Within PBEsol, VF2 (P42/mnm) (+0.5% biaxial strain in the (001) plane) is found to have an atomic volume of 12.2 A^3/atom. In experiments on unstrained VF2 (P42/mnm), the volume is 12.44 Å³/atom (diffraction).